Within GGA-PBEsol, InGaAsSb in Pmm2 is found to have a volume of 28.4 Å³ per atom. La2GeBr2 in R-3m was studied in rev-vdW-DF2, where its volume equals 33.2 Å³ per atom. Within PET-MAD-S 1.6 (machine-learned potential), GaZnAuAs2 in P2/m, #10 (remark: doubtful: it relaxed to a cell whose proportions differ from the given one's by over 8%) is found to have a formation energy of 0.09 eV per atom. Within revPBE, R8 germanium in R-3, #148 is found to have a calculated band gap of 0.00 eV. A sheet of SnSTe was studied in GGA-PBE, where its density of states within about 0.2 eV of the Fermi level equals 0.666 states/eV per atom. Within PET-OMAD-S (machine-learned potential), CdAg2Sc in Fm-3m, #225 (remark: without LO-TO splitting) is found to have a highest zone-center phonon frequency of 205 cm⁻¹. A 2D sheet of Ge2S3Se was studied in HSEsol (remark: doubtful: the step to a band edge, which was taken from another method's bands, may not hold here), where its calculated smallest direct gap equals 0.933 eV. Within r²SCAN, ZrSi2O6 in C2, #5 is found to have a calculated smallest direct gap of 5.924 eV. Within GGA-PBE, CaBa3H8 in Pm-3m, #221 (remark: without LO-TO splitting) is found to have a highest zone-center phonon frequency of 961 cm⁻¹. VScSe2Te2 in P-6m2, #187 ((0001) plane strained biaxially by -1%) was studied in LDA, where its density of states within about 0.2 eV of the Fermi level equals 0.583 states/eV per atom, its spin polarisation near the Fermi level equals -27.48 % and its largest spin moment on one atom equals 0.908 μB. Within LAK, CaMg4Ta in P-6m2 is found to have a density of states within about 0.4 eV of the Fermi level of 0.740 states/eV per atom. TlI-type tin monosulfide was studied in LDA, where its volume equals 22.7 Å³ per atom. In experiments on SnS (Pnma), the volume is 24.54 Å³/atom (diffraction). CaLi2RbSe4 in I4mm, #107 was studied in LDA, where its formation energy equals -1.23 eV per atom. MoCo2 in Fd-3m was studied in r2SCAN+rVV10 (remark: doubtful), where its bulk modulus equals 229 GPa. GaNaSSe in P3m1, #156 (at the lattice parameters of AgGaSSe) was studied in PBE+D3(BJ), where its density of states within about 0.2 eV of the Fermi level equals 0.696 states/eV per atom. Hg7S5Se2 in R3m, #160 was studied in Stillinger-Weber (force field), where its lowest optical phonon at the zone centre (negative if imaginary) equals 21.53 cm⁻¹. InBP2 in P-4m2, #115 was studied in MACE-MPA-0 (machine-learned potential), where its bulk modulus equals 80 GPa. Within MACE-MPA-0 (machine-learned potential), Nb3TaN4 in Pmmm, #47 is found to have a formation energy of -0.94 eV per atom. A 2D sheet of Al4TeSe2S (in-plane uniaxial ε = +4%, ⊥ shortest lattice translation, other dimensions kept constant) was studied in PBE0@PBE, where its calculated smallest direct gap equals 3.098 eV. Within GGA-PBEsol, Al8CuAg6Pt in Pmmm, #47 is found to have a calculated band gap of 0.00 eV. WZrO5 in I4mm, #107 (at p = 1.5 GPa) was studied in PET-OMAD-S (machine-learned potential), where its volume equals 19.2 Å³ per atom. ScSi2NbO8 in I-4m2, #119 ((001) plane strained biaxially by +3.6%) was studied in MACE-MPA-0 (machine-learned potential), where its volume equals 11.4 Å³ per atom. LaZrNO2 in I212121 was studied in GGA-PBEsol, where its mean electron effective mass equals 0.63 electron masses. Within PBE+D3(BJ), indium sulfide (In2S3) in R-3m, #166 ((0001) plane strained biaxially by -0.75%) is found to have an energy relative to the unstrained cell of 1.152 meV/atom and a mean in-plane stress, positive in tension of -1.083 GPa. Within GGA-PBE, Al2GaSb3 in P3m1, #156 is found to have a calculated band gap of 0.37 eV. Within r²SCAN, AlGaN2 in P3m1, #156 is found to have a volume of 10.9 Å³ per atom. Within PET-MAD-S 1.6 (machine-learned potential), Ti3Nb2Al3 in P63/mcm (+1.5% biaxial strain in the (10-10) plane) is found to have an energy relative to the unstrained cell of 4.672 meV/atom and a mean in-plane stress, positive in tension of 2.803 GPa. Within optB88-vdW, MoW2TiS8 in P3m1, #156 (uniaxial [11-20] strain of -1.5%) is found to have a volume of 18.3 Å³ per atom. α-aluminum fluoride in R-3c, #167 was studied in HSE06@PBE, where its calculated smallest direct gap equals 10.49 eV. Experimentally, it has a band gap of 11.0 eV (approximate value). Within SevenNet-l3i5 (machine-learned potential), GaTi3O6 in R3, #146 is found to have a formation energy of -2.59 eV per atom. Within CHGNet 0.3.0+D3(BJ) (machine-learned potential), antimony trisulfide (Sb2S3) in Pnma, #62 (uniaxial [010] strain of -0.75%) (remark: without LO-TO splitting) is found to have a highest zone-center phonon frequency of 240 cm⁻¹. Cu2GaAlO4 in Pnnm was studied in HSEsol, where its calculated smallest direct gap equals 3.071 eV.